At the PBE+D3(BJ) level, TaMoS₄ (No. 187) (-2.4% biaxial strain in the (0001) plane) shows an atomic volume of 17 Å3/atom.
According to MACE-MPA-0 (machine-learned potential), FeCo₂Ni (No. 123) has an atomic volume of 11 Å3/atom.
According to BLYP, BaBi₂ (No. 63) has an atomic volume of 42 Å3/atom.
At the GGA-PBEsol level, HfZrMo2N4 (Pmm2) shows an atomic volume of 11 Å3/atom.
At the GGA-PBEsol level, InAlO3 (R32) (+0.75% uniaxial strain along [1-100]) shows an atomic volume of 11 Å3/atom.
According to GGA-PBE, DyFe₄Ni₅Au₂ (No. 127) has an atomic volume of 14 Å3/atom.
At the PET-OMat-S (machine-learned potential) level, paraelectric LN (No. 167) (+1% biaxial strain in the (11-20) plane) shows an atomic volume of 11 Å3/atom. Measurements on unstrained LiNbO3 (R-3c) find a volume of 10.29 Å³/atom (diffraction).
At the GGA-PBEsol level, VCo₂Ge (No. 225) (at 4 GPa) shows an atomic volume of 11 Å3/atom.
According to PET-OMAD-S (machine-learned potential), BaPb₃ (No. 166) (-0.75% biaxial strain in the (0001) plane) has an atomic volume of 32 Å3/atom.
At the PET-OMat-S (machine-learned potential) level, MnCoPt₂ (No. 47) (-3.6% uniaxial strain along [100]) shows an atomic volume of 13 Å3/atom.
According to RPBE, SrScCu₁₀ (No. 191) (+3% uniaxial strain along [0001]) has an atomic volume of 16 Å3/atom.
At the GGA-PBEsol level, Eu₆AgIn (No. 187) shows an atomic volume of 30 Å3/atom.
According to PET-OMat-S (machine-learned potential), ordered Ta₀.₅Nb₀.₅N (No. 25) (at 10 GPa) has an atomic volume of 11 Å3/atom.
At the GGA-PBEsol level, Ga2AlAs3 (Imm2) (-0.8% biaxial strain in the (001) plane) shows an atomic volume of 23 Å3/atom.
At the GFN1-xTB (tight binding) level, Ga₃NO₃ (No. 176) (+0.5% biaxial strain in the (0001) plane) shows an atomic volume of 14 Å3/atom.
At the GGA-PBEsol level, ordered In₀.₂₅Ga₀.₅Sc₀.₂₅N (No. 111) (-1% uniaxial strain along [100]) shows an atomic volume of 13 Å3/atom.
According to GGA-PBE, Ag₂CdTl (No. 25) (-1% uniaxial strain along [100]) has an atomic volume of 21 Å3/atom.
At the PET-MAD-S 1.6 (machine-learned potential) level, In4AlSb5 (R3m) shows an atomic volume of 34 Å3/atom.
At the PET-OMAD-S (machine-learned potential) level, ordered In₀.₇₅Al₀.₂₅N (No. 6) shows an atomic volume of 14 Å3/atom.
According to GFN1-xTB (tight binding), ordered Mo₀.₅W₀.₅S₂ (No. 187) (remark: doubtful: it relaxed to a cell whose proportions differ from the given one's by over 8%) has an atomic volume of 17 Å3/atom.
According to GGA-PBE, CaMgNH (No. 119) has an atomic volume of 14 Å3/atom.
At the LDA level, orthorhombic silicon(IV) selenide (+3% biaxial strain in the (100) plane) (remark: doubtful: it relaxed to a cell whose proportions differ from the given one's by over 8%) shows an atomic volume of 26 Å3/atom. In the lab, unstrained SiSe2 (Ibam) shows a volume of 28.28 Å³/atom (diffraction).
According to GGA-PBE, ordered Hf₀.₅Zr₀.₅N (No. 187) has an atomic volume of 12 Å3/atom.
At the SevenNet-0 (machine-learned potential) level, purple plague (AuAl2) (Fm-3m) shows an atomic volume of 19 Å3/atom. Experiment gives it a volume of 18.00 Å³/atom (diffraction).
At the PET-MAD-S 1.6 (machine-learned potential) level, InGaTlSb3 (Imm2) shows an atomic volume of 34 Å3/atom.
According to GGA-PBE, ordered CdS₀.₅Se₀.₂₅Te₀.₂₅ (No. 156) has an atomic volume of 29 Å3/atom.
According to MACE-MPA-0 (machine-learned potential), triple perovskite barium cobalt tantalate has an atomic volume of 14 Å3/atom.
At the MACE-MPA-0 (machine-learned potential) level, Y2PdO4 (I4/mmm) shows an atomic volume of 13 Å3/atom.
According to SevenNet-0 (machine-learned potential), CrNiTe₂ (No. 164) (-1.5% uniaxial strain along [11-20]) has an atomic volume of 21 Å3/atom.
At the PET-OMat-S (machine-learned potential) level, AgPd2Ge (Fm-3m) shows an atomic volume of 16 Å3/atom.
At the PET-MAD-S 1.6+D3(BJ) (machine-learned potential) level, ordered Sr₀.₅Ca₀.₅Zr₀.₅Ti₀.₅O₃ (No. 82) shows an atomic volume of 12 Å3/atom.
According to r²SCAN, TaNbCo6 (P4/mmm) (+2.4% biaxial strain in the (100) plane) has an atomic volume of 12 Å3/atom.